First-principles data

Task: estimate the r²SCAN+rVV10 result for CaOs2Si2 (I4/mmm, tetragonal).
Answer: net moment 0.00 μB/atom

Q: What does DFT (PBEsol) give for Li3Sc3Nb2C4 (P-3m1, trigonal)?
A: The net moment is 0.00 μB/atom.

In experiments on SrFeO3 (Pm-3m), the saturation moment per atom is 0.7 μB (in a saturating field, 4 K, pulsed-field magnetization along [111]).
Q: What does r²SCAN+U give for strontium ferrate(IV) (C2/m, monoclinic)?
A: The net moment is 0.00 μB/atom.

Task: estimate the DFT (r2SCAN) result for YMnIn (P3m1).
Answer: calculated band gap 0.00 eV

Q: What does DFT (PBE) give for CaUN2 (I41/amd, tetragonal)?
A: The volume is 14.9 Å³/atom.

Q: What does hybrid DFT (HSE06) give for HgBe4Te5 (I-4)?
A: The volume is 24.4 Å³/atom.

Q: What does DFT (r2SCAN) give for KCuF5 (P4/nmm, tetragonal)?
A: The largest atomic moment is 0.43 μB, the magnetisation is 0.00 T and the lead of parallel spins over the best other order is -1 meV per magnetic atom.

Task: estimate the r²SCAN+U result for RbKFe2F6 (I422, tetragonal).
Answer: energy of formation -2.79 eV/atom

Task: estimate the DFT (r2SCAN) result for Ca2TiTcO6 (P21/c, monoclinic).
Answer: volume 11.4 Å³/atom

Task: estimate the DD-RSH-CAM with spin-orbit coupling result for RbSnBr3 (Pnma).
Answer: calculated band gap 1.87 eV

Task: estimate the DFT (r2SCAN) result for BaSrSi (Pnma, orthorhombic) (element: H).
Answer: mean binding energy of the H that fills it 0.30 eV

Task: estimate the r²SCAN+U+V (U and V by linear response) result for NaTiCl3 (Fddd, orthorhombic) (element: Ti).
Answer: largest moment of an atom by r2SCAN+U+V 1.62 μB

Q: What does DFT (r2SCAN) give for U2CP (R-3m, rhombohedral)?
A: The energy of formation is -0.71 eV/atom.

Task: estimate the HSE06+D3 result for aluminum oxyfluoride (P-3, trigonal).
Answer: calculated band gap 8.63 eV

Q: What does r²SCAN+D3 give for Hg11Br4Cl2 (C2/m, monoclinic)?
A: The energy of formation is -0.40 eV/atom.

Task: estimate the DFT (PBE) result for CeNi2Al3 (P6/mmm, hexagonal).
Answer: volume 16.3 Å³/atom